MgCd<sub>4</sub>S<sub>3</sub>Se<sub>2</sub> in R3m, no. 160; GGA-PBEsol; cell volume per atom 26 Å^3/atom
(11-20) Ga<sub>3</sub>N<sub>2</sub>P surface in P3m1, no. 156, 8.5 Å thick film; HSE12; conduction band minimum below the vacuum level 3.9 eV
Cd<sub>3</sub>S<sub>2</sub>Se in Immm, no. 71, neutral interstitial H, calculated in a cell of 30 atoms; r²SCAN; calculated largest gap near E<sub>F</sub> 0.305 eV; calculated ε(lowest unoccupied) − ε(highest occupied) 0.000 eV
K<sub>2</sub>PbO<sub>2</sub> (potassium plumbite) in P-1, no. 2, F at the O position (site 1 of 4), 1 out of 16; r²SCAN (remark: doubtful: the result may have an error that comes from the set-up or the analysis); maximum site-projected spin moment 0.079 μB
(010) Cd<sub>3</sub>Se<sub>2</sub>Te surface in Cc, no. 9, 3.8 Å thick film; r²SCAN; conduction band minimum below the vacuum level 3.6 eV
LaCu2GeSi in I4mm, neutral Cu-on-La antisite, 25-atom cell, from the pure elements; r²SCAN; E<sub>f</sub> 5.0 eV
In<sub>2</sub>Al<sub>2</sub>BAs<sub>4</sub>P in Cm, no. 8; HSE; ΔH<sub>mix</sub> relative to In<sub>2</sub>Al<sub>2</sub>BP<sub>5</sub> (Cm) and In<sub>2</sub>Al<sub>2</sub>BAs<sub>5</sub> (Cm) 24.46 meV/atom
(010) Ga<sub>3</sub>NAsSb surface in Cm, no. 8, 7.6 Å thick film; r²SCAN; conduction band minimum below the vacuum level 3.8 eV
(010) TaNbN surface in P2<sub>1</sub>/m, no. 11, 7.7 Å thick film; TM; calculated energy band gap 0.0 eV
Ca<sub>3</sub>AsP<sub>2</sub> in P-62m, no. 189, neutral interstitial N, 36-atom simulation cell, with respect to the elemental phases; MACE-MPA-0 (machine-learned potential); E<sub>f</sub> 0.1 eV
VMn<sub>2</sub>Co in Fm-3m, no. 225; GGA-PBEsol (remark: doubtful); minimum optical phonon frequency ω<sub>min</sub> at the Γ point (imaginary modes negative) 236.5 cm^-1
β-magnesium molybdate; DD-RSH-CAM; calculated largest gap near E<sub>F</sub> 7.480 eV; calculated ε(lowest unoccupied) − ε(highest occupied) 7.480 eV; vs observed: band gap 4.97 eV (single crystal, optical absorption edge)
RbPdF<sub>6</sub> in R-3m, no. 166; GGA-PBEsol; heat of formation -1.6 eV per atom
Nb<sub>3</sub>Cr in Fm-3m, no. 225; PBEsol+DMFT; max. long-lived d moment (PM state) 0.583 μB; instantaneous d-shell moment (maximum over sites) 2.165 μB; quasiparticle mass enhancement 1.271
Sr3Fe3Si2NbO14 in P321, Ga substituting for Si, 1 in 6; r²SCAN (remark: not the ground state); cell spin magnetic moment 44 μB; maximum site-projected spin moment 3.866 μB
RhSn<sub>2</sub> in I4/mcm, no. 140, Cr at the Rh position, 1 out of 8; r²SCAN (remark: doubtful); cell spin magnetic moment 2.856 μB